Calculated properties

Formula; Space group; Case; measured; Functional; Remark; Volume [Å³ per atom]
yttrium indium nitride YInN2; #12; -; -; DFT (r2SCAN); -; 13.7
rock-salt InP; Fm-3m; +2.4% uniaxial strain along [110]; unstrained InP (F-43m): volume 25.27 Å³/atom (diffraction); DFT-PBEsol; -; 20.4
hafnium niobium nitride Hf3Nb4N7; #12; -; -; HISS; -; 11.1
intermetallic Ti4CoCu8Al3; #123; +1.6% biaxial strain parallel to (001); -; EAM (force field); doubtful: it relaxed to a cell whose proportions differ from the given one's by over 8%; 14.3
MgGeN2; R-3m; +1% uniaxial strain along [1-100]; -; DFT (r2SCAN); -; 9.5
tantalum osmium silver oxide TaOsAgO6; #149; +1% biaxial strain parallel to (0001); -; PET-OMat-S (machine-learned potential); -; 13.4
lead zinc technetium oxide Pb2ZnTcO6; #87; -; -; DFT (r2SCAN); -; 12.5
arsenic dioxide; #229; -; AsO2 (Pnma): volume 13.63 Å³/atom (diffraction); DFT (LDA); -; 11.1
titanium tungsten aluminum carbide Ti3W3Al2C4; #156; uniaxial strain ε = +1.6% along [0001]; -; DFT (LDA); -; 11.9
barium nickel platinum oxide Ba2NiPtO6; #156; -; -; PET-OMAD-S (machine-learned potential); doubtful; 14.1
intermetallic CePd2Al3In5; #8; -3% biaxial strain parallel to (100); -; DFT-PBEsol; -; 20.1
La4N2O3; #12; +1.6% biaxial strain parallel to (001); -; SevenNet-l3i5 (machine-learned potential); -; 19.5
titanium vanadium oxide TiVO4; #12; -; -; DFT-PBEsol; -; 11.5
cadmium orthogermanate; #139; -; Cd2GeO4 (Pnma): volume 13.54 Å³/atom (diffraction); DFT (r2SCAN); -; 11.5
lanthanum vanadate; #88; -; LaVO4 (P21/c): volume 13.91 Å³/atom (diffraction); DFT (r2SCAN); -; 13.5
GaAl3BP5; #8; uniaxial strain ε = -1% along [001]; -; DFT-PBEsol; -; 18.3
rock-salt yttrium nitride; #225; -0.8% biaxial strain parallel to (110); unstrained YN (Fm-3m): volume 14.65 Å³/atom (diffraction); hybrid DFT (HSE06); -; 14.3
intermetallic W4Ru3Co; #139; -; -; DFT-PBEsol; -; 14.1
intermetallic Mo2Ni7; #12; -; -; DFT (r2SCAN); -; 11.5
magnesium mercury zinc telluride MgHg2Zn2Te5; #160; R3m ordering, 21% unlike pairs; -; DFT (r2SCAN); -; 32.3
niobium cobalt nickel germanide Nb4CoNi3Ge4; #121; -; -; DFT-PBEsol; -; 14.0
Sn3GeSi8; #8; uniaxial strain ε = -1.5% along [001]; -; GFN1-xTB (tight binding); -; 26.0
magnesium titanate; #87; -; MgTiO3 (R-3): volume 10.25 Å³/atom (diffraction); DFT-PBEsol; -; 13.4
AuCsTeSe2; #15; -; -; DFT-PBEsol; -; 31.9